First-principles data

Calculations on CoSO4 [Cmcm] (at 1.5 GPa) with PET-OMat-S (machine-learned potential) yield a lowest optical phonon frequency at Γ (imaginary shown as negative) of 130.8 cm-1. Calculations on NiMnSb [I-4m2] (on the lattice of AuMnSb) with GGA-PBE yield a near-Fermi-level density of states (DOS, window half-width ≈ 0.4 eV) of 0.644 states/eV per atom and a largest atomic spin magnetic moment of 4.103 μ_B. When unstrained NiMnSb (half-Heusler, F-43m) is measured, the ordered moment is 3.85 μB (for Mn, spin moment only, XMCD sum rules). Calculations on MnPtNi6 [Fm-3m] with PET-OMat-S (machine-learned potential) yield a G_H of 90.80 GPa, an aggregate Young's modulus Y (VRH) of 236.4 GPa, an elastic modulus C11 of 269.9 GPa, an elastic modulus C12 of 162.9 GPa, an elastic modulus C44 of 129.4 GPa and a ν_VRH of 0.302. Calculations on SnSi3O8 [C2] with CHGNet 0.3.0+D3(BJ) (machine-learned potential) yield a lowest optical phonon frequency at Γ (imaginary shown as negative) of 71.32 cm-1. With GGA-PBE, we obtain for AlAs (-3% biaxial strain in the (001) plane) (remark: without LO-TO splitting) a highest Γ-point phonon frequency of 362 cm-1. In the lab, unstrained AlAs (zinc blende, F-43m) shows a highest zone-centre phonon of 363 cm⁻¹ (Raman). Calculations on TiSi3O8 [P3m1] (+3% biaxial strain in the (10-10) plane) with rigid-ion Morse (force field) yield an E_strain of 19.15 meV atom⁻¹ and an average in-plane stress (tensile positive) of 5.495 GPa. Calculations on PbMgSeTe [P3m1] with MACE-MPA-0 (machine-learned potential) yield a mean atomic volume of 36.5 Å³ per atom. Calculations on ScAlO3 [R32] (+0.75% biaxial strain in the (11-20) plane) with MACE-MPA-0+D3(BJ) (machine-learned potential) yield a mean atomic volume of 10.2 Å³ per atom. Experimentally, unstrained ScAlO3 (Pnma) has a volume of 9.30 Å³/atom (293 K, diffraction). Calculations on YCd2InO5 [P6_3/mmc] with GGA-PBEsol yield a hole eff. mass (directional harmonic avg.) of 1.694 m_0, a G_H of 33.73 GPa, an aggregate Young's modulus Y (VRH) of 93.17 GPa, an elastic modulus C11 of 188.5 GPa and an elastic modulus C12 of 116.2 GPa. With LDA, we obtain for CaCO3 [Ama2] (remark: doubtful: it includes the strain energy of another functional's geometry) an energy difference ΔE with respect to the Pnma phase of 31.79 meV atom⁻¹. With optB88-vdW, we obtain for HfSSe [P3m1] (+3% shear strain between [0001] and [1-100]) a theoretical minimum vertical band gap of 1.561 eV. With GGA-PBEsol, we obtain for C5SnN8 [I-4] a ρ of 3.950 g cm⁻³, a mean NN distance of 1.389 Å, a cell length a of 6.629 Å, a cell length c of 5.564 Å and an average distance from the Sn site to its 4 nearest neighbors of 2.061 Å. With GGA-PBEsol, we obtain for ordered Mg0.5Hg0.25Zn0.25O [P4/mmm] a near-Fermi-level density of states (DOS, window half-width ≈ 0.2 eV) of 0.102 states/eV per atom. With GGA-PBEsol, we obtain for V4Zn5 [I4/mmm] (-1.6% biaxial strain in the (001) plane) an out-of-plane strain normal to (001) of 2.261 %. With PET-MAD-S 1.6 (machine-learned potential), we obtain for dolomite-type Mg0.5Cd0.5CO3 [R-3] (-1.5% biaxial strain in the (0001) plane) an E_strain of 3.458 meV atom⁻¹ and an average in-plane stress (tensile positive) of -3.673 GPa. Calculations on Na2Ag8Te3Se3 [Pmm2] with MACE-MPA-0 (machine-learned potential) (remark: without LO-TO splitting) yield a highest Γ-point phonon frequency of 134 cm-1.